Formula; Symmetry; Functional; Calculated energy gap [eV]; experiment
1T-HfSe2; P-3m1; HSE; 0.92; band gap = 1.1 eV